{"compound": "chalcopyrite zinc tin phosphide", "space_group": "I-42d", "method": "vdW-DF-cx", "V/N [Å³/atom]": 22}
{"compound": "K2Hg3Sn2S8", "space_group": "Aea2", "system": "on the r2SCAN+rVV10 structure", "method": "HISS", "calculated band gap [eV]": 2.5, "observed": "band gap = 2.39 eV (α, orthorhombic)"}
{"compound": "scheelite-type barium tungstate", "method": "HSE06+D3", "electronic dielectric constant": 3.20}
{"compound": "SrNa2GeS4", "space_group": "R3c", "method": "PBE0", "calculated minimum direct energy gap [eV]": 4.53, "observed": "band gap = 3.8 eV (powder, optical absorption edge)"}
{"compound": "KCu3S2", "space_group": "C2/m", "method": "AM05", "calculated band gap [eV]": 0.5, "observed": "band gap = 1.46 eV (powder, UV-vis absorption)"}
{"compound": "Li2ZrF6", "space_group": "P-31m", "method": "optB88-vdW", "calculated minimum direct energy gap [eV]": 6.86}
{"compound": "chalcopyrite AgGaS2", "space_group": "I-42d", "method": "MS2", "stiffness matrix element C33 [GPa]": 77.1, "stiffness matrix element C44 [GPa]": 17.0, "stiffness matrix element C66 [GPa]": 32.0, "observed": "C33 = 75.1 GPa (chalcopyrite), C44 = 24.1 GPa (tetragonal, single crystal, 298 K), C66 = 30.8 GPa (tetragonal, single crystal, 298 K)"}
{"compound": "D03 GaFe3", "method": "HSEsol", "lattice constant a [Å]": 5.835, "observed": "a = 5.812 Å"}